DFT results

PET-OMat-S (machine-learned potential) run on ordered GdNi4Sn0.5Ge0.5 [Immm] (remark: without LO-TO splitting) finished: ω_max(Γ) = 301 1/cm
PBEsol run on Ni5GaP [P4/mmm] (remark: without LO-TO splitting) finished: ω_max(Γ) = 408 1/cm
PET-MAD-S 1.6 (machine-learned potential) run on AgNaSiTe4Zn [I-4] (remark: without LO-TO splitting) finished: ω_max(Γ) = 349 1/cm
PBEsol run on barium cadmium indium silicide (Ba2Cd4InSi3) [P-4m2] (remark: without LO-TO splitting) finished: ω_max(Γ) = 301 1/cm
LDA run on cesium strontium hydride (CsSrH3) [Pm-3m], uniaxial [001] strain of +2% (remark: without LO-TO splitting) finished: ω_max(Γ) = 1141 1/cm
PET-OMat-S (machine-learned potential) run on Al4As4GaInSb2 [C2/m] (remark: without LO-TO splitting) finished: ω_max(Γ) = 270 1/cm
PET-MAD-S 1.6 (machine-learned potential) run on Cd2SSe5Zn4 [Cm] (remark: without LO-TO splitting) finished: ω_max(Γ) = 301 1/cm
MACE-MPA-0 (machine-learned potential) run on GdOH [R-3m] (remark: without LO-TO splitting) finished: ω_max(Γ) = 1112 1/cm
MACE-MPA-0 (machine-learned potential) run on Li2RhGa intermetallic [F-43m], -1.2% (001) biaxial strain (remark: without LO-TO splitting) finished: ω_max(Γ) = 421 1/cm
MACE-MPA-0 (machine-learned potential) run on HfNiSiAs [P4/nmm] (remark: without LO-TO splitting) finished: ω_max(Γ) = 260 1/cm
PET-OMat-S (machine-learned potential) run on Au2Pd2SnBi intermetallic [Cmcm] (remark: without LO-TO splitting) finished: ω_max(Γ) = 166 1/cm
SOGGA run on Fe3As [Pm-3m] (remark: without LO-TO splitting) finished: ω_max(Γ) = 267 1/cm
PBEsol run on ordered Mg0.25Zn0.75Se [Cm] (remark: without LO-TO splitting) finished: ω_max(Γ) = 310 1/cm
r2SCAN+D3(BJ) run on C2H6Hg2O6S2 [C2/c], at 1.5 GPa (remark: without LO-TO splitting) finished: ω_max(Γ) = 3188 1/cm
MACE-MPA-0 (machine-learned potential) run on AsCa2N3 [Cmc21] (remark: without LO-TO splitting) finished: ω_max(Γ) = 690 1/cm
HSE06 run on ZnY2Pd3 [P4/mmm] (remark: without LO-TO splitting) finished: ω_max(Γ) = 181 1/cm
PBEsol run on AlHPRb [P63mc] (remark: without LO-TO splitting) finished: ω_max(Γ) = 1659 1/cm
PBEsol run on MoNi3 [Pm-3n] (remark: without LO-TO splitting) finished: ω_max(Γ) = 406 1/cm
PBEsol run on HIOSr [C2/m] (remark: without LO-TO splitting) finished: ω_max(Γ) = 3631 1/cm
PET-MAD-S 1.6+D3(BJ) (machine-learned potential) run on Cd2Mg5S4Se3 [R3m] (remark: without LO-TO splitting) finished: ω_max(Γ) = 395 1/cm
HISS run on CrCu7 intermetallic [Fm-3m] (remark: without LO-TO splitting) finished: ω_max(Γ) = 272 1/cm
WC run on lanthanum bismuth copper oxide (LaBiCu2O4) [P-3m1] (remark: without LO-TO splitting) finished: ω_max(Γ) = 693 1/cm
rigid-ion Morse (force field) run on phenacite-type GeO4Zn2 (remark: without LO-TO splitting) finished: ω_max(Γ) = 882 1/cm; vs measured: highest zone-centre phonon = 802 cm⁻¹ (micro-Raman)
rVV10 run on Xe [P63/mmc], at 4.5 gigapascals (remark: without LO-TO splitting) finished: ω_max(Γ) = 107 1/cm
PBEsol run on ordered K0.25Li0.75TaO3 [Im-3] (remark: without LO-TO splitting) finished: ω_max(Γ) = 875 1/cm
PBEsol run on tantalum niobium sulfide (TaNbS5) [P4/nmm] (remark: without LO-TO splitting) finished: ω_max(Γ) = 496 1/cm
PET-MAD-S 1.6 (machine-learned potential) run on tungsten titanium oxide (WTiO4) [I41md] (remark: without LO-TO splitting) finished: ω_max(Γ) = 767 1/cm
PBEsol run on In2MgSiSn2 [Ibam] (remark: without LO-TO splitting) finished: ω_max(Γ) = 227 1/cm
PET-MAD-S 1.6 (machine-learned potential) run on BaZnGa2Cd intermetallic [I-4m2] (remark: without LO-TO splitting) finished: ω_max(Γ) = 173 1/cm
MEAM (force field) run on MnNi2 [Cmcm] (remark: not the ground state; without LO-TO splitting) finished: ω_max(Γ) = 277 1/cm
PBEsol run on ordered Mg0.25Zn0.75O [Pm], uniaxial [001] strain of -1.5% (remark: without LO-TO splitting) finished: ω_max(Γ) = 554 1/cm
PBEsol run on Ru7Co intermetallic [Fm-3m] (remark: without LO-TO splitting) finished: ω_max(Γ) = 218 1/cm